Simulation summary

GaAl4P4As (space group R3m), at 2 GPa by GFN1-xTB (tight binding) → volume 21.1 Å³ per atom
Ni (space group Fm-3m), +1.6% uniaxial strain along [001], other dimensions held by PBE → density of states within about 0.2 eV of the Fermi level 1.575 states/eV per atom, mean Fermi velocity 2.971 10⁵ m/s, spin polarisation near the Fermi level -78.52 %, largest spin moment on one atom 0.644 μB; vs lab value: unstrained Ni (Fm-3m): ordered moment = 0.62 μB (for Ni, neutron scattering)
orthorhombic Au2BrI (space group Amm2), +2% (010) biaxial strain by PBE+D3(BJ) (remark: doubtful) → energy relative to the unstrained cell 7.046 meV/atom
Na3LiS4 (space group P-6m2), -2% uniaxial strain along [0001] by GW (G₀W₀@PBE) → calculated band gap 2.90 eV
TiO2(B) (space group C2/m), +1.6% biaxial strain in the (001) plane by LDA → electron effective mass 2.29 electron masses; vs lab value: unstrained TiO2 (anatase, I41/amd): electron mass = 1 m_e (smallest effective mass, slightly oxygen-deficient)
MoS2, 2D sheet, +3% uniaxial strain along the shortest lattice vector, other dimensions fixed by r2SCAN (remark: without LO-TO splitting) → highest zone-center phonon 461 cm⁻¹
monoclinic NiWTi2Si4 (space group Pm) by MACE-MPA-0 (machine-learned potential) → lowest optical phonon at the zone centre (negative if imaginary) 102.5 cm⁻¹
orthorhombic Hg2CdS3 (space group Imm2) by PBEsol → lowest optical phonon at the zone centre (negative if imaginary) 26.35 cm⁻¹
trigonal HgCdSe2 (space group P3m1) by HSE06 → calculated smallest direct gap 0.599 eV
HfO2 (space group P42/nmc), -0.8% biaxial strain in the (001) plane by PBEsol → strain normal to the (001) plane 0.354 %
tetragonal NiPd2RuGe2 (space group P-4m2), +1% (001) biaxial strain by PBEsol → density of states within about 0.2 eV of the Fermi level 0.766 states/eV per atom, energy relative to the unstrained cell 1.616 meV/atom, mean in-plane stress, positive in tension 1.850 GPa
SnGe (space group R-3m), -3% biaxial strain in the (11-20) plane by PET-OMat-S (machine-learned potential) → volume 29.3 Å³ per atom
tetragonal In2Sc3N5 (space group I4/mmm) by optB88-vdW → calculated smallest direct gap 0.639 eV
rhombohedral Ag2Ge2O3 (space group R-3m), at a pressure of 3 GPa by PET-OMAD-S (machine-learned potential) → lowest optical phonon at the zone centre (negative if imaginary) -148.0 cm⁻¹
CuZn6O7 (space group Imm2) by PBE → volume 12.3 Å³ per atom
orthorhombic AlGaNAs (space group Pmm2) by PBE → density 4.647 g/cm³, mean distance to the nearest neighbour 2.115 Å, lattice constant a 3.519 Å, lattice constant b 3.678 Å, lattice constant c 5.124 Å, mean distance from the As site to its 4 nearest neighbours 2.403 Å
orthorhombic WMo3S8 (space group Imm2) by r²SCAN+rVV10 → calculated smallest direct gap 1.655 eV
orthorhombic Al2NiCo (space group Pmm2), uniaxial strain ∥ [001]: -0.5% by SCAN → density of states within about 0.2 eV of the Fermi level 0.501 states/eV per atom, mean Fermi velocity 3.746 10⁵ m/s
trigonal Cd3HgS2Se2 (space group P3m1), +1% (0001) biaxial strain by PBEsol → lowest optical phonon at the zone centre (negative if imaginary) 22.64 cm⁻¹
cubic ReMgSrBaO6 (space group F-43m), uniaxial strain ∥ [001]: +1.5% by PBE → density 6.650 g/cm³, mean distance to the nearest neighbour 2.140 Å, shortest distance from Mg to its first shell of neighbours 2.082 Å, longest distance from Mg to its first shell of neighbours 2.142 Å, mean transverse strain -0.425 %
rhombohedral Co4PdPt (space group R-3m) by PET-OMat-S (machine-learned potential) → elastic constant C11 289.6 GPa, elastic constant C12 145.2 GPa, elastic constant C13 82.68 GPa, elastic constant C33 256.2 GPa, elastic constant C44 -23.93 GPa
tetragonal HfCo2Si2 (space group I4/mmm), at a pressure of 4 GPa by PBEsol → density of states within about 0.2 eV of the Fermi level 0.486 states/eV per atom
tetragonal NiFeVB (space group I-4) by PBE → magnetic moment 0.37 μB per atom
B2 CoFe (space group Pm-3m) by PBEsol → density of states within about 0.2 eV of the Fermi level 0.723 states/eV per atom, mean Fermi velocity 3.845 10⁵ m/s, spin polarisation near the Fermi level -56.19 %, largest spin moment on one atom 2.738 μB; vs lab value: ordered moment = 3 μB (CuZn type, for Fe, ordered state)
orthorhombic MnLiPO4 (space group Pnma), +2.4% biaxial (001) strain at constant perpendicular cell length by PBE (remark: doubtful) → electron effective mass 2.49 electron masses
trigonal GaIn3Se3S (space group P3m1), -1.6% (0001) biaxial strain by PET-OMAD-S+D3(BJ) (machine-learned potential) → volume 24.9 Å³ per atom
monoclinic MoW2GeSi5 (space group Cm), -0.75% (001) biaxial strain by LDA → calculated band gap 0.00 eV
Hf2ZrNbN4 (space group Cmmm) by PBEsol → volume 11.3 Å³ per atom
orthorhombic Pb4Fe4Sr3 (space group Immm) by PBE → magnetic moment 1.05 μB per atom
rhombohedral CdMgS2 (space group R-3m), +0.75% (0001) biaxial strain by PBE (remark: without LO-TO splitting) → highest zone-center phonon 270 cm⁻¹
orthorhombic Ti4Si3Ge (space group Fmmm), uniaxial strain ∥ [001]: -2.4% by r2SCAN → longest distance from Ge to its first shell of neighbours 2.836 Å, mean transverse strain 0.723 %
Mo3ReS8 (space group P-6m2) by PBE+D3(BJ) → lattice constant a 3.146 Å, lattice constant c 24.00 Å, density 5.897 g/cm³, mean distance to the nearest neighbour 2.398 Å, shortest distance from S to its first shell of neighbours 2.397 Å, longest distance from S to its first shell of neighbours 2.400 Å